Within DFT (r2SCAN), a neutral O vacancy (site 2 of 2) in ScV2AlO6 [R3] (40-atom cell) (remark: doubtful: the cells may differ in a second way, such as a distortion that only some of them made, so their differences needn't come from the stated change) is found to have a density of states within about 0.4 eV of the Fermi level of 0.230 states/eV per atom and a largest spin moment on one atom of 1.846 μB.

A Pt(Cu) center (site 2 of 2) in enargite-type copper selenophosphate (sublattice concentration 1/12) was studied in r²SCAN+rVV10 (remark: doubtful: it includes the strain energy of another functional's geometry), where its substitution energy equals 1.28 eV.

Within r²SCAN-L, AlB2-type yttrium diboride [P6/mmm, no. 191] is found to have a volume of 12.1 Å³/atom. As measured, it has a volume of 11.98 Å³/atom (diffraction).

Within DFT (r2SCAN), a Va(Ti)⁰ center in ScTiPd₂ [P4/mmm, no. 123] (32-atom supercell, referenced to the pure elements) is found to have a formation energy of 1.42 eV.

Within WC, the (110) surface of Cs3H2F [I4/mmm] (9.2 Å film) is found to have an ionization energy of 2.80 eV.

Within rVV10, Ta₂S [P4/nmm, no. 129] is found to have a density of states within about 0.2 eV of the Fermi level of 0.612 states/eV per atom.

Cd₃Zn₂Te₅ [Cm, no. 8] was studied in PET-OMAD-S (machine-learned potential), where its lowest optical phonon at the zone centre (negative if imaginary) equals 35.34 cm⁻¹.

Within hybrid DFT (HSE06), a Hg(Cd) center in Cd₂Zn₃O₅ [R-3m, no. 166] (sublattice concentration 1/8) (remark: doubtful: it includes the strain energy of another functional's geometry) is found to have a substitution energy of 2.13 eV.